Computed values

Formula & Space group & System & Functional & Result & observed \\
\hline
monoclinic Ca$_2$ZnO$_3$ & C2/m, #12 & - & rigid-ion Morse (force field) & G$_{VRH}$ 62.71 GPa; aggregate Young's modulus Y (VRH) 161.8 GPa; Poisson's ratio from the Hill-averaged bulk and shear moduli 0.290; polycrystalline longitudinal sound velocity 6.932 km s⁻¹; polycrystalline shear wave velocity 3.767 km s⁻¹; Debye temperature from elastic constants 544.7 K & - \\
Fe3RuGa12 & Amm2 & - & PET-OMat-S+D3(BJ) (machine-learned potential) & G$_{VRH}$ 66.53 GPa; aggregate Young's modulus Y (VRH) 167.1 GPa; max. Γ phonon freq. (computed cell) 349.2 cm⁻¹; formation energy referenced to the P42/mnm phases of FeGa$_3$ and RuGa$_3$ 5.081 meV atom⁻¹; Poisson's ratio from the Hill-averaged bulk and shear moduli 0.256; polycrystalline longitudinal sound velocity 5.332 km s⁻¹ & - \\
rhombohedral Pb$_3$Mg$_2$S$_5$ & R-3m, #166 & - & r2SCAN & density 6.005 g/cm³; avg. NN distance r$_{NN}$ 2.789 Å; a-axis lattice constant 3.982 Å; c-axis length 50.18 Å; ⟨d$_{NN}$⟩ (Mg site, 6-fold coordination) 2.686 Å & - \\
monoclinic Cs$_2$KRbAu$_2$P$_2$ & Pm, #6 & at p = 4 GPa & LDA & volume 26.3 A^3/atom & - \\
trigonal Cd$_3$ZnSe$_2$Te$_2$ & P3m1, #156 & - & PET-OMat-S (machine-learned potential) & G$_{VRH}$ 15.93 GPa; aggregate Young's modulus Y (VRH) 42.24 GPa; elastic modulus C$_{11}$ 61.87 GPa; elastic modulus C$_{12}$ 31.86 GPa; elastic modulus C$_{13}$ 26.18 GPa; elastic modulus C$_{33}$ 72.50 GPa & - \\
rhombohedral Ba$_4$As$_2$HBr & R-3m, #166 & - & r2SCAN & a-axis lattice constant 4.757 Å; c-axis length 43.50 Å; density 4.559 g/cm³; avg. NN distance r$_{NN}$ 3.251 Å; d$_{min}$(Br–first shell) 3.540 Å; longest Br bond length in the first coordination shell 3.540 Å & - \\
Au & Fm-3m & -3% biaxial strain in the (111) plane & LDA & volume 16.3 A^3/atom & unstrained Au (Fm-3m): volume 16.88 Å³/atom (293 K, diffraction) \\
cubic V$_2$MoCr & Fm-3m, #225 & -0.75% uniaxial strain parallel to [110] & PBEsol & volume 13.0 A^3/atom & - \\
cubic KNa$_2$Sb & Fm-3m, #225 & - & PBEsol+D3(BJ) & G$_{VRH}$ 18.37 GPa; aggregate Young's modulus Y (VRH) 43.57 GPa; elastic modulus C$_{11}$ 39.05 GPa; elastic modulus C$_{12}$ 15.16 GPa; elastic modulus C$_{44}$ 24.51 GPa & - \\
NbTaMo4 & Cmmm & - & PET-OMat-S (machine-learned potential) & min. optical phonon freq. at Γ (imag. as negative) 154.9 cm⁻¹ & - \\
BaNbBiO6 & P312 & - & PET-MAD-S 1.6+D3(BJ) (machine-learned potential) & bulk modulus 85 GPa & - \\
monoclinic BaSiSe$_3$ & C2/m, #12 & - & PBEsol & formation enthalpy -1.13 eV atom⁻¹ & - \\
rhombohedral V$_2$AlC & R-3m, #166 & - & r2SCAN & electrical resistivity at 300 K 45.8 μΩ·cm & V2AlC (MAX phase): resistivity 25 μΩ cm (300 K, residual resistivity ratio 7.1) \\
YInSe3 & P3m1 & - & LDA & formation enthalpy -1.17 eV atom⁻¹ & - \\
cubic La$_6$LuScO$_2$ & Fm-3m, #225 & biaxially strained by +1% in the (001) plane & r2SCAN+D3(BJ) & volume 27.1 A^3/atom & - \\
cubic Cd$_4$Se$_3$O & P-43m, #215 & - & LAK & electron effective mass 0.07 mₑ & - \\